- delafossite ScCuO2 in R-3m: LC-ωPBE calculated widest band gap in the vicinity of the Fermi level 8.766 eV, calculated HOMO-LUMO gap 8.766 eV; vs measured: optical gap 3.88 eV (3-layer polytype, powder, UV-vis absorption spectra)
- RbMg4Bi3 in P4/mmm: r2SCAN meta-GGA calculated widest band gap in the vicinity of the Fermi level 0.892 eV, calculated HOMO-LUMO gap 0.892 eV
- cubic zinc telluride: HSE06 hybrid DFT calculated widest band gap in the vicinity of the Fermi level 2.240 eV, calculated HOMO-LUMO gap 2.240 eV; vs measured: band gap 2.3 eV (zincblende)
- InGa6P3As4 in P1: MS2 calculated widest band gap in the vicinity of the Fermi level 1.140 eV, calculated HOMO-LUMO gap 1.140 eV
- zirconium vanadate (ZrV2O7) in No. 205, Ru dopant on a vanadium site, 1 in 8: EV93 calculated widest band gap in the vicinity of the Fermi level 1.441 eV, calculated HOMO-LUMO gap 0.000 eV; vs measured: undoped ZrV2O7 (Pa-3): optical gap 2.05 eV (ceramic, 298 K, UV-vis absorption)
- SnSSe in No. 186, Ga dopant on a Sn site, 1 in 8: DFT-LDA (remark: doubtful: the moment doesn't fit the electron count, so bands are partly filled on this k-mesh) calculated widest band gap in the vicinity of the Fermi level 0.357 eV, calculated HOMO-LUMO gap 0.000 eV; vs measured: SnSSe (alloy, P-3m1): band gap 1.59 eV (nanostructure, diffuse reflectance)
- ZnMgS2 in No. 122, neutral Mg-on-Zn antisite, 32-atom cell: evGW0@r2SCAN calculated widest band gap in the vicinity of the Fermi level 4.515 eV, calculated HOMO-LUMO gap 4.515 eV
- cubic Rb2TiF6 in Fm-3m, Cl substituting for F, 1 in 24: r2SCAN meta-GGA calculated widest band gap in the vicinity of the Fermi level 4.395 eV, calculated HOMO-LUMO gap 4.395 eV